First-principles data

[TASK] As4Te5 in P21/m, at 0.5 GPa: computed lowest direct band-gap energy E_dir = 1.432 eV
[GGA-PBEsol] Ta3Ru4Cu in Pmmm, orthorhombic, uniaxially strained by +2% along [001], zero transverse strain: computed E_gap = 0.00 eV
[HSE] CdPb4Te2Se3 in Cm, monoclinic: volume = 30.9 A^3/atom
[HSE] PdAuCu3In in P3m1: formation energy from the elements = -0.19 eV atom⁻¹
[HSE] SrTaO2 in C2/m, monoclinic, at the lattice parameters of CaTaO2: near-Fermi-level density of states (DOS, window half-width ≈ 0.2 eV) = 0.279 states/eV per atom
[PBEsol+DMFT] LiLuNiSn in F-43m, cubic: long-time d-shell moment in the paramagnet (maximum over sites) = 0.009 μ_B, maximum instantaneous local moment of a d shell = 0.982 μ_B
[HSE] CaLa2ZrO6 in R-3: computed lowest direct band-gap energy E_dir = 5.962 eV, median energy of optical transitions = 10.18 eV
[rMS-RPBEl] BiSe2 in C2/m (remark: doubtful): electron effective mass = 0.21 m0
[r²SCAN+D3(BJ)] ScS2 in C2/m, monoclinic: computed E_gap = 1.66 eV
[GGA-PBEsol] Ta2W2Co in I4/mmm, tetragonal (remark: not the ground state): incompressibility = 248 GPa
[BEEF-vdW] RuTiTaO6 in P42nm, tetragonal, (001) in-plane biaxial strain of -1.5%, no out-of-plane cell relaxation: near-Fermi-level density of states (DOS, window half-width ≈ 0.4 eV) = 0.320 states/eV per atom, spin polarisation near the Fermi level = -68.43 %, largest atomic spin magnetic moment = 0.771 μ_B
[HSE] PuRh3 in Pm-3m, +3.6% biaxial strain in the (111) plane (remark: doubtful: the cells may be in different spin or electronic states, so their differences needn't come from the stated change): volume = 16.7 A^3/atom; vs lab value: unstrained PuRh3 (Pm-3m): volume = 16.11 Å³/atom (diffraction)